Calculated properties

## tetragonal Ga2AlN3 in I-4m2, biaxially strained by -2.25% in the (110) plane, cell otherwise fixed
DFT (LDA) results
calculated E_g: 2.84 eV
experimental value: Ga2AlN3 (alloy, P63mc): band gap 4.09 eV (film, photoluminescence peak)

## cubic LaPdBi in F-43m
B3LYP results
calculated E_g: 0.96 eV
experimental value: band gap 0.05 eV (polycrystal, Arrhenius slope of high-temperature resistivity)

## cubic zinc oxide (ZnO) in F-43m, -0.8% [110] uniaxial strain
DFT-PBEsol results
calculated E_g: 0.60 eV
experimental value: unstrained ZnO (zinc blende, F-43m): band gap 3.27 eV

## hexagonal gallium telluride in P63/mmc
PBE0 results
calculated E_g: 1.71 eV
experimental value: GaTe (P63/mmc): smallest direct gap 1.45 eV (film, optical transmission)

## tetragonal CaMg2H6 in P4/mmm, biaxial ε_∥ = +2.4%, (110) plane
r²SCAN+D3(BJ)-ATM results
calculated E_g: 2.88 eV

## tetragonal MgIn2GeN4 in I-42m, biaxial ε_∥ = -1.5%, (100) plane
RS-DDH results
calculated E_g: 2.11 eV

## trigonal SrAlSnH in P3m1
DFT (LDA) results
calculated E_g: 0.60 eV

## hexagonal SnZnSe2 in P63mc
hybrid DFT (HSE06) results
calculated E_g: 0.72 eV

## tetragonal HfZr5N6 in P4/mmm
OFR2 results
calculated E_g: 0.00 eV

## trigonal Ga2Al2N3P in P3m1
vdW-DF2 results
calculated E_g: 0.00 eV

## In2Al2PN3 in P3m1
HSE12+SOC results
calculated E_g: 0.00 eV

## rhombohedral Ca2PtGaO6 in R-3, external pressure of 8 GPa
r²SCAN-L results
calculated E_g: 0.00 eV

## monoclinic BaAs2 in P21/m, with the lattice vectors of CaAs2
SCAN results
calculated E_g: 0.00 eV

## monoclinic CoCu2Al3 in C2/m
HSEsol results
calculated E_g: 0.00 eV

## Sc2S3 in C2/c
evGW0@r²SCAN results
calculated E_g: 2.69 eV
experimental value: Sc2S3 (Fddd): optical gap 2.53 eV (at an unstated temperature, by diffuse reflectance, on a powder)

## rhombohedral MgHg3S2Se2 in R3m, with the lattice vectors of MgCd3S2Se2
hybrid DFT (HSE06) results
calculated E_g: 0.47 eV